Simulation summary

According to r2SCAN, TlTaO3 in No. 227 has a bulk modulus of 149 GPa.
At the r2SCAN+U level, Ba2MgMoO6 in No. 225 (remark: without LO-TO splitting) shows a top zone-centre optical mode of 781 1/cm. As measured, it has a highest zone-centre phonon of 779 cm⁻¹ (powder, Raman).
According to r2SCAN, TbYSe2 in R-3m has an atomic volume of 24 Å³/atom.
According to r2SCAN, the (211) surface of C15 HfCo2 in Fd-3m has a surface energy of 2.6 J m-2.
According to r2SCAN, the (1 0 1) Ca2TiO4 surface in No. 139 (remark: perhaps lowered by a distortion) has a surface energy of 1.0 J m-2.
According to Eliashberg theory (on r2SCAN's linear response, with PBEsol's spin-orbit correction), rock-salt ThC in No. 225 (spin-orbit: if heavy) has a coherence length ξ of the defect-free superconductor from r2SCAN, with any correction for spin-orbit interaction of 16 nm, a r2SCAN Fermi-surface spread of the superconducting gap Δ_k, including any spin-orbit correction of 77 % and a λ⟨ω²⟩ (r2SCAN, with any SOC correction) of 789 meV².
According to r2SCAN, the (10-11) hexagonal Pt2Si surface has a surface energy of 1.6 J m-2.
According to r2SCAN+rVV10, Mg2InSbTe2 in R3m has a formation energy per atom of -0.7 eV atom⁻¹.